Computed values

Calculations on Sb3 Sn8 in R-3m with r2SCAN+rVV10 yield a L* (CIELAB colour) of 95, a CIELAB red-green coordinate a* of 0.00, a CIELAB b* of 0.00 and a chroma C* of 1.

Calculations on Al1 Co6 Mn5 in Cmmm with r2SCAN yield a shear modulus of 126 GPa, an elastic modulus of 313 GPa, a Poisson coefficient of 0.24, a calculated density of 7.95 g/cm^3, an inverse volume compressibility of 204 GPa and an A^U of 0.52.

With r2SCAN+rVV10, we obtain for Cr1 P1 S2 Se2 in C2/m an electron effective mass parallel to the layers of 0.60 m₀, a conduction-band density-of-states effective mass of 1.2 m₀, a NC (300 K) of 3.5e+19 per cm³, a CB1–CB2 separation within the CBM spin channel of 0.30 eV, a hole eff. mass of 3.1 m₀ and an intralayer hole effective mass of 2.1 m₀.

With r2SCAN, we obtain for Al12 Cu1 Zn3 in P4/mmm a minimum Al–Al interatomic distance of 2.74 angstrom, a closest Cu–Al contact distance of 2.74 angstrom and a closest Zn–Al contact distance of 2.80 angstrom.

Calculations on CsNaPaS3 in P21/m with HSE06 yield a calculated E_gap of 2.10 eV.

Calculations on Cu1 Si3 Y2 in P6/mmm with r2SCAN yield a Re εr at 633 nm wavelength of 2.8 and an ε″(633 nm) of 26.

With r2SCAN+rVV10, we obtain for Cr1 Cs2 S4 Ti1 in Fddd a closest Ti–S contact distance of 2.28 angstrom, a closest Cr–S contact distance of 2.33 angstrom and a closest Cs–S contact distance of 3.64 angstrom.

Calculations on Po1 Se6 Sn2 in C2/m with r2SCAN yield a bandgap (r2SCAN, SOC not included) of 0.76 eV.

With r2SCAN, we obtain for Al1 Fe4 Zn1 in Cmcm an electric field gradient Vzz at Zn of 4.26 ×10²¹ V/m², an EFG asymmetry parameter η at the Zn site of 0.65, a size of the Zn NMR quadrupolar coupling CQ of 12.6 MHz, a highest pure quadrupole resonance frequency of zinc of 3.52 MHz, an electric field gradient Vzz at Al of -1.05 ×10²¹ V/m² and an EFG asymmetry parameter η at the Al site of 0.52.

With r2SCAN+rVV10, we obtain for the 121Sb Mössbauer spectrum of LiUSb2S6 in P21/c an antimony isomer shift referenced to InSb of -6.49 mm/s, a quadrupole coupling eQV_zz at the Sb site of 6.34 mm/s, an electric field gradient Vzz at Sb of -14.5 ×10²¹ V/m² and an EFG asymmetry parameter η at the Sb site of 0.17.

Calculations on Br6 Ca1 Ce1 Tl1 in P-31c with r2SCAN+U yield a depth of the opposite-spin VBM below the overall VBM of 0.80 eV and a width of the fully spin-polarized energy window above the CBM of 0.85 eV.

With r2SCAN, we obtain for Nb5Pt3O in P63/mcm an elastic tensor component C11 of 345 GPa, an elastic tensor component C12 of 235 GPa, an elastic tensor component C13 of 168 GPa, an elastic tensor component C33 of 395 GPa and an elastic tensor component C44 of 72.6 GPa.

Calculations on Np1 O6 Rb1 W1 in Imma with r2SCAN shifted to the HSE06 gap yield a calculated absorption onset energy minus bandgap of 0.14 eV, a direct absorption edge (α = 10 μm⁻¹) of 2.53 eV, an α_direct at λ = 589 nm of 0.00 per μm and an ideal solar cell efficiency for a 0.5 μm thick absorber with direct absorption only of 16.2 %.

Calculations on Al4 Gd4 O11 in P1 with r2SCAN shifted to the HSE06 gap yield a refractive index in the long-wavelength limit of 2.13, an electronic part of the relative permittivity (εel) of 4.54, a refractive index at a wavelength of 589 nm of 2.23, an optical birefringence (λ → ∞) of 0.083, a refractive-index anisotropy at 589 nm of 0.128 and a direct absorption edge (α = 1 μm⁻¹) of 2.67 eV.

With r2SCAN, we obtain for Au4 Cu2 In1 Zn1 in R-3m an average Bader volume per Cu atom of 11.7 Å^3, an average Bader volume per Au atom of 19.7 Å^3, an average Bader volume per Zn atom of 10.9 Å^3 and an average Bader volume per In atom of 14.9 Å^3.

Calculations on As1 Bi1 Na2 Te4 in P2/m with r2SCAN+rVV10 yield a per-atom electron population of the occupied As(4p) states of 2.9, an As 4p-band center vs. VBM (occupied states) of -3.64 eV, a per-atom electron population of the occupied Te(5s) states of 1.8, a Te 5s-band center vs. VBM (occupied states) of -10.35 eV, a per-atom electron population of the occupied Te(5p) states of 4.6 and a Te 5p-band center vs. VBM (occupied states) of -1.82 eV.

With r2SCAN, we obtain for Au4 In1 Pd4 in I4/mmm an atomic volume of 16.6 A^3/atom.

Calculations on In1 O4 Sb1 in I41md with r2SCAN + spin-orbit coupling yield a VB spin splitting of 0.00 meV, a conduction-electron spin splitting of 0.00 meV and a conduction-band spin-splitting constant α of 0.06 eV Å.

With HSE06, we obtain for Pb(HF)2(AsF6)2 in P-1 a calculated E_gap of 7.32 eV.

With r2SCAN+rVV10, we obtain for Ca4 Sc1 Te5 in I4/mmm an optical absorption per unit volume of a small spherical particle in water between 400 and 700 nm of 3.0 μm²/μm³ and an optical absorption per unit volume of a small spherical particle in water between 700 and 1350 nm of 4.9 μm²/μm³.

Calculations on Y4Pt3Ga16 in P4/mmm with r2SCAN yield a Fermi-level density of states g(EF) in the presence of SOC of 0.22 per eV per atom.

Calculations on Al3 Rh1 Sc2 in P63/mmc with r2SCAN yield a Fermi-level DOS projected onto Sc 3d orbitals (per eV per Sc atom) of 0.52, a Fermi-level DOS projected onto Rh 4d orbitals (per eV per Rh atom) of 0.24 and a Fermi-level DOS projected onto Al 3p orbitals (per eV per Al atom) of 0.12.

With r2SCAN + spin-orbit coupling, we obtain for ScFe2 in Fd-3m a spin-only saturation magnetization μ₀M_s of 0.90 T. As measured, ScFe2 (P63/mmc) has a net moment of 0.773 μB/atom (at 4 K, from magnetisation isotherms, on a powder).

With r2SCAN+rVV10, we obtain for C9H19ClN2O2S2Si in Pc an atomic volume of 9.9 A^3/atom.